With rVV10, we obtain for the (11$\bar{2}$0) surface of wurtzite CuCl (7.5 Å thick film) an EA of 4.09 eV.

Calculations on a sheet of ZrSSe in P-3m1 (4 layers) with r²SCAN+rVV10 yield an EA of 5.86 eV.

Calculations on the (010) surface of Na$_2$MnCl$_4$ in Pbam (12.0 Å thick film) with revPBE yield an EA of 3.18 eV.

With WC, we obtain for the (100) surface of cotunnite (PbCl2) in Pnma (15.1 Å film) an EA of 2.67 eV.

In experiments on GeTe (R3m), the electron affinity is 4.2 eV (2e+20 carriers per cm³, from Al-Al2O3-GeTe junction, tunnelling). Calculations on the (11$\bar{2}$0) surface of rhombohedral GeTe (8.4 Å thick film) with LAK yield an EA of 3.98 eV.

With RPBE, we obtain for the (001) surface of rock-salt YN (7.3 Å thick film) an EA of 2.61 eV.

Calculations on the (11-20) surface of ScY2AlO6 in P-6m2 (7.1 Å film) with PBEsol yield an EA of 1.91 eV.

With r2SCAN, we obtain for a (100) film of MnCoF$_4$ (approximately 10 Å in thickness, {110}-oriented in the parent tetragonal frame, chlorine in place of the outermost fluorine) an EA of 5.62 eV.

In the lab, AlN (P63mc) shows an electron affinity of 1.9 eV. With PBE0@PBE, we obtain for the (10$\bar{1}$0) surface of layered hexagonal AlN (14.3 Å thick film) an EA of 2.02 eV.

With PBEsol, we obtain for a (11-20) film of AlBN$_2$ (thickness ≈ 8 Å, indexed as {110} in the underlying cubic cell) an EA of 2.65 eV.

When the (110) surface of ZnS (F-43m) is measured, the electron affinity is 3.8 eV ((110) face, photoemission ionisation energy minus band gap). Calculations on the (110) surface of zinc-blende ZnS (3.9 Å thick film) with HSE06@PBE yield an EA of 3.05 eV.

Calculations on a (001) slab of FO2RbS in P21/m, monoclinic (6.8 Å slab) with PBEsol yield an EA of 1.92 eV.

With r²SCAN+D4, we obtain for the (11$\bar{2}$0) surface of MgHg$_2$S$_2$Se in P3m1 (8.4 Å thick film) an EA of 4.40 eV.

With r²SCAN+rVV10, we obtain for the (010) surface of ScAlN$_2$ in Pna2$_1$ (13.7 Å thick film) an EA of 1.81 eV.

With PBEsol, we obtain for the (110) surface of zincblende MgSe (8.4 Å thick film) an EA of 3.55 eV.

Calculations on a sheet of H$_5$As$_3$O$_{10}$ in P$\bar{1}$ (1-layer) with r²SCAN+D4 yield an EA of 4.19 eV.

Calculations on a sheet of Sn$_2$SSe in P2$_1$/m (1-layer) with PBE+rVV10L yield an EA of 3.46 eV.

Experimentally, MgO (Fm-3m) has an electron affinity of 1 eV. Calculations on the (10$\bar{1}$0) surface of wurtzite MgO (11.4 Å thick film) with PBEsol yield an EA of 2.60 eV.

Calculations on a sheet of HfSSe in P3m1 (3 layers) with PBE+D3(BJ) yield an EA of 5.09 eV.

With PBEsol, we obtain for the (11$\bar{2}$0) surface of PTaC$_2$ in R3m (6.1 Å thick film) an EA of 3.87 eV.

Experiment gives GaSe (phase not stated) an electron affinity of 3.35 eV. With PBE+D4, we obtain for a sheet of 2H beta-GaSe (1-layer) an EA of 3.78 eV.

As measured, Ta2O5 (phase not stated) has an electron affinity of 3.2 eV. With PBEsol, we obtain for the (010) surface of Ta$_2$O$_5$ in Pmmn (19.5 Å thick film) an EA of 4.75 eV.

Calculations on a sheet of BN with HSE06 yield an EA of 1.00 eV.

Calculations on a sheet of WSSe in R3m (1 layer) with RPBE (remark: doubtful) yield an EA of 3.12 eV.